Calculated properties

PBEsol, with the gap widened to HSE06's gives BaGaSbO [#31] (carriers: holes) an electronic permittivity with the gap widened to HSE06's of 8.1 and a static permittivity with the gap widened to HSE06's of 14.2.
PBEsol with the coupling to phonons gives Y3GaN [#221] a Sommerfeld coefficient γ of 5.20 mJ/(mol K²).
DFT-HSE06 predicts that NaCdAs [#62] has a volume of 22.9 Å³/atom. When it is measured, the volume is 22.71 Å³/atom (diffraction).
DFT-PBEsol gives TlPbLaF6 [#143] a volume of 16.0 Å³/atom.
DFT-r2SCAN gives ordered Ba0.5Ca0.5TiO3 [#146] an electronic permittivity of 5.25, a lowest optical vibration at Γ of 120 cm⁻¹, a highest vibration at Γ, with the longitudinal shift of 806 cm⁻¹ and a mean frequency of the polar vibrations of 186 cm⁻¹.
DFT-HSE06 gives CsH3P2O6 [P-1] a calculated least direct gap of 7.35 eV.
DFT-r2SCAN predicts that Sn3SeS2 [#62] has a formation energy of -0.47 eV/atom.
DFT-r2SCAN predicts that PbHfO3 [Ima2] has a density-of-states mass of the electrons of 0.39 mₑ, an electron mass in the lightest direction of 0.26 mₑ, an electron mass in the heaviest direction of 0.54 mₑ, an electrons' distance to the next band at their edge of 1.22 eV, a density-of-states mass of the holes of 1.28 mₑ and a hole mass in the lightest direction of 0.64 mₑ.
a learned potential, harmonic, on a structure that the potential relaxed and DFT didn't gives LiCa4B3O9 [#1] a lowest optical phonon at Γ (negative if imaginary) by a learned potential of 109 cm⁻¹, a highest phonon at Γ without the LO shift by a learned potential of 1322 cm⁻¹, a lowest phonon among the waves that double the cell (negative if imaginary) by a learned potential of 58 cm⁻¹, a most imaginary phonon (negative, or 0 if there is none) by a learned potential of 0 cm⁻¹, a top of the phonon spectrum by a learned potential of 1415 cm⁻¹ and a mean phonon frequency by a learned potential of 483 cm⁻¹.
r2SCAN+rVV10 gives CsCaICl2 [Cmcm] a ratio of the heavier carrier's mean mass to the lighter one's of 1.35.
r2SCAN+rVV10 predicts that KNa5H5F [#59] has a magnetic moment of 0.00 μB/atom.
r2SCAN+rVV10 predicts that LaBi3As4 [#221] has a formation energy of -0.41 eV/atom.
DFT-r2SCAN gives Th2TcAl3 [#166] a density of 8.72 g/cm³, an energy above competing phases of 47 meV/atom, a cohesive energy of 5.26 eV/atom and a states at Fermi level of 0.58 per eV per atom.
r2SCAN+rVV10 predicts that KSbS2 [#15] has a volume of 28.6 Å³/atom.
DFT-r2SCAN gives Sr4N2IF [#166] a formation energy of -1.67 eV/atom.
DFT-r2SCAN gives NaCuHfSe3 [#63] an electronic permittivity of 8.97.